First-principles data

revPBE+D3 gives LaNi (space group Cmcm, orthorhombic) a formation enthalpy of -0.3 eV per atom. As measured, LaNi (Cmcm) has a formation enthalpy of -49.6 kJ/mol (298 K, high temperature calorimetry). vdW-DF2 predicts that CsCl-type LaMg has a formation enthalpy of -0.1 eV per atom. When LaMg (Pm-3m) is measured, the formation enthalpy is -5.7 kcal/mol (298 K). rVV10 predicts that hexagonal Br3La (space group P63/m, hexagonal) has a formation enthalpy of -2.0 eV per atom. When it is measured, the formation enthalpy is -218.7 kcal/mol. PBE0 predicts that As2EuIn2 (space group P63/mmc, hexagonal) has a formation enthalpy of -0.8 eV per atom. rev-vdW-DF2 gives PrScO3 (space group Pnma) a formation enthalpy of -3.7 eV per atom. PET-OMat (a learned potential that was trained on PBE), at its own relaxed structure and not DFT's gives CaC2 (space group I4/mmm) a formation enthalpy of 0.0 eV per atom. In experiments on it, the formation enthalpy is -59.8 kJ/mol (C11, 298 K). r2SCAN predicts that Ga4SnSe7 (space group Pc) has a formation enthalpy of -0.7 eV per atom. vdW-DF3-opt2 gives NaO10Te4Y (space group P42/nbc, tetragonal) a formation enthalpy of -1.7 eV per atom. r2SCAN gives AsCV2 (space group P63/mmc, hexagonal) a formation enthalpy of -0.6 eV per atom. revPBE+D3 gives rhombohedral I3Sb (space group R-3, rhombohedral) a formation enthalpy of -0.3 eV per atom. Experimentally, it has a formation enthalpy of -0.2601 eV/atom (hexagonal, 298 K). r2SCAN predicts that β-Ga2Se3 has a formation enthalpy of -0.7 eV per atom. When Ga2Se3 (cubic, F-43m) is measured, the formation enthalpy is -408.8 kJ/mol (298 K). revPBE+D3 predicts that B19 TiPd (space group Pmma) has a formation enthalpy of -0.6 eV per atom. rev-vdW-DF2 gives Ge3Mo5 (space group P63/mcm, hexagonal) a formation enthalpy of 0.0 eV per atom. r2SCAN gives cryolite (AlF6Na3) a formation enthalpy of -3.4 eV per atom. In experiments on AlF6Na3 (P21/c), the formation enthalpy is -3301.2 kJ/mol. vdW-DF2 predicts that alpha-BeCl2 (space group Ibam, orthorhombic) has a formation enthalpy of -1.7 eV per atom. Experiment gives it a formation enthalpy of -494 kJ/mol (SiS2 type). B3LYP gives CsCl-type HfRh a formation enthalpy of -1.0 eV per atom. As measured, it has a formation enthalpy of -191.6 kJ/mol (experimental value quoted from Topor and Kleppa). PET-OMat (a learned potential that was trained on PBE), at its own relaxed structure and not DFT's predicts that La5Ge3 (space group P63/mcm) has a formation enthalpy of -0.7 eV per atom. PET-MAD (a learned potential that was trained on r2SCAN), at its own relaxed structure and not DFT's gives Lu5Si3 (space group P63/mcm, hexagonal) a formation enthalpy of -0.8 eV per atom. LDA predicts that GdN (space group Fm-3m) has a formation enthalpy of -1.9 eV per atom. When GdN (Fm-3m) is measured, the formation enthalpy is -331 kJ/mol (rock salt). vdW-DF3-opt2 predicts that cubic GeMg2 has a formation enthalpy of -0.3 eV per atom. As measured, GeMg2 (Fm-3m) has a formation enthalpy of -27.53 kcal/mol, or -0.3979 eV/atom (298 K). revTPSS predicts that NaCl-type AsTm has a formation enthalpy of -1.6 eV per atom. Experiment gives it a formation enthalpy of -72.8 kcal/mol (NaCl structure). PBEsol predicts that Ti3O5(OH)2 (space group C2/m) has a formation enthalpy of -2.6 eV per atom. OFR2 gives AlNi2Ti (space group Fm-3m, cubic) a formation enthalpy of -0.6 eV per atom. r2SCAN predicts that ScCo2 (space group Fd-3m) has a formation enthalpy of -0.3 eV per atom. Measurements on it find a formation enthalpy of -97.49 kJ/mol (powder, direct synthesis calorimetry).